{"compound": "γ-GaSe", "space_group": "R3m", "system": "+4.5% shear strain between [11-20] and [1-100]", "method": "HISS", "calculated Eg [eV]": 2.09, "experimental value": "unstrained GaSe (R3m): band gap 2.0 eV"}
{"compound": "Na₃InCl₆", "space_group": "R3̄, No. 148", "method": "TASK", "calculated Eg [eV]": 5.39}
{"compound": "FrLiHgS2", "space_group": "I-4m2", "system": "+0.75% shear strain between [110] and [001]", "method": "DFT-LDA", "calculated Eg [eV]": 0.93}
{"compound": "CaScCu₂Si₂", "space_group": "P3̄m1, No. 164", "system": "constrained to the CaScCu₂Ga₂ lattice", "method": "hybrid DFT (HSE06)", "calculated Eg [eV]": 0.00}
{"compound": "Mg₂YAg", "space_group": "F4̄3m, No. 216", "method": "hybrid DFT (HSE06)", "calculated Eg [eV]": 0.00}
{"compound": "NaSe", "space_group": "P-62m", "method": "DFT-LDA", "remark": "doubtful", "calculated Eg [eV]": 0.00}
{"compound": "LaAlPAs", "space_group": "P4̄m2, No. 115", "method": "DFT (r2SCAN)", "remark": "doubtful: the gap is so narrow that the bands may be crossed or inverted", "calculated Eg [eV]": 0.02}
{"compound": "BaAuZn₂Sn", "space_group": "I4mm, No. 107", "method": "hybrid DFT (HSE06)", "calculated Eg [eV]": 0.00}
{"compound": "TaVSi₂As₂", "space_group": "P4mm, No. 99", "method": "MN12-SX", "calculated Eg [eV]": 0.00}
{"compound": "Ba₃GeO", "space_group": "Imma, No. 74", "method": "HSEsol+SOC", "calculated Eg [eV]": 0.20, "experimental value": "Ba3GeO (orthorhombic inverse perovskite, Pnma): band gap 0.58 eV (ceramic, 300 K, diffuse reflectance)"}
{"compound": "HfTa₂NbC₄", "space_group": "P4/mmm, No. 123", "method": "DFT (r2SCAN)", "calculated Eg [eV]": 0.00}
{"compound": "ordered Cd₀.₂₅Zn₀.₂₅Hg₀.₅S₀.₂₅Te₀.₇₅", "space_group": "Amm2, No. 38", "system": "ε_biax = -0.8% in the (001) plane", "method": "SCAN", "calculated Eg [eV]": 0.00}
{"compound": "As₂Se₃ (arsenic selenide)", "space_group": "P3̄m1, No. 164", "system": "under 1 GPa pressure", "method": "r2SCAN+D3(BJ)", "remark": "doubtful: two programs disagree under rev-vdW-DF2", "calculated Eg [eV]": 0.59, "experimental value": "As2Se3 (amorphous) at ambient pressure: optical gap 1.76 eV (Tauc plot)"}
{"compound": "Mg₄Cd₂TeSe₅", "space_group": "P1, No. 1", "system": "uniaxial strain ε = -1% along [001]", "method": "hybrid DFT (HSE06)", "calculated Eg [eV]": 2.67}
{"compound": "ordered Hf₀.₅Zr₀.₅Li", "space_group": "P4mm, No. 99", "method": "rev-vdW-DF2", "calculated Eg [eV]": 0.00}
{"compound": "CdSiN2", "space_group": "I-42d", "system": "+1.2% biaxial strain in the (001) plane", "method": "hybrid DFT (HSE06)", "calculated Eg [eV]": 3.02}
{"compound": "In₂SnTe", "space_group": "I4̄2d, No. 122", "method": "TPSSh", "calculated Eg [eV]": 0.22}
{"compound": "Y₂B₂O₄SeS", "space_group": "Cm, No. 8", "method": "DSH", "calculated Eg [eV]": 4.63}
{"compound": "Au₂Ge₂BiSb", "space_group": "Pm, No. 6", "system": "uniaxial strain ε = +0.5% along [001]", "method": "DFT (r2SCAN)", "calculated Eg [eV]": 0.00}
{"compound": "NaAgSe", "space_group": "Cmme", "method": "DD-RSH-CAM", "calculated Eg [eV]": 3.42}
{"compound": "GaAl3BAs5", "space_group": "R3m", "system": "-2.25% biaxial strain in the (0001) plane", "method": "hybrid DFT (HSE06)", "calculated Eg [eV]": 1.05}
{"compound": "ZrF₄ (zirconium tetrafluoride)", "space_group": "Fddd, No. 70", "system": "constrained to the PtF₄ lattice", "method": "DFT (r2SCAN)", "calculated Eg [eV]": 6.18}
{"compound": "Mo₂VRh", "space_group": "P4/mmm, No. 123", "method": "rSCAN", "calculated Eg [eV]": 0.00}
{"compound": "Na₂BaS₂", "space_group": "I4/mmm, No. 139", "method": "r2SCAN0", "calculated Eg [eV]": 4.26}